First-principles data

| Crystal | Space group | System | Functional | Computed bandgap [eV] | measured |
|---|---|---|---|---|---|
| Ba₃In₂As₃P | C2 | under an applied pressure of 2 GPa | HSE06 | 1.55 | - |
| 3R graphite (carbon) | - | under an applied pressure of 2 GPa | vdW-DF-cx | 0.00 | C (phase not stated) at ambient pressure: band gap 5.47 eV (indirect) |
| BaCaIrAgN | Imma | (001) biaxial strain, ε = +0.5% | HSE06 | 0.00 | - |
| half-Heusler yttrium platinum antimonide | - | - | r²SCAN | 0.44 | band gap 0.16 eV (high-temperature resistivity) |
| BeMgCd2Te2Se2 | Cmm2 | - | r²SCAN | 1.60 | - |
| AgZn₂AlS₄ | I4̄2m | - | evGW0@PBEsol | 3.20 | - |
| rock salt indium monoarsenide | - | - | PBEsol | 0.00 | InAs (phase not stated): band gap 0.36 eV (typical value) |
| Cs₂PbZn₂Se₄ | C2/m | - | M11 | 6.66 | - |
| CrAl₂ScN | P4/mmm | in the unit cell of CrFe₂ScN | LDA | 0.00 | - |
| Al₃B₂NAs₄ | R3m | - | vdW-DF-cx | 0.00 | - |
| Ge₂BiGaSe₅ | Cm | in the unit cell of Ge₂BiSbSe₅ | TASK | 0.73 | - |
| Ca2MgS3 | P-3m1 | - | LDA | 2.33 | - |
| La₂OTeS | Ima2 | - | evGW0@r2SCAN | 1.74 | - |
| Rb₂Ca₂H₄ClF | I4/mmm | - | PBEsol | 2.75 | - |
| Cu₄As | I4/m | - | LDA | 0.00 | - |
| Sr₂Si₃GeO₁₀ | P1̄ | in the unit cell of Ca₂Si₃GeO₁₀ | HSE06 | 6.40 | - |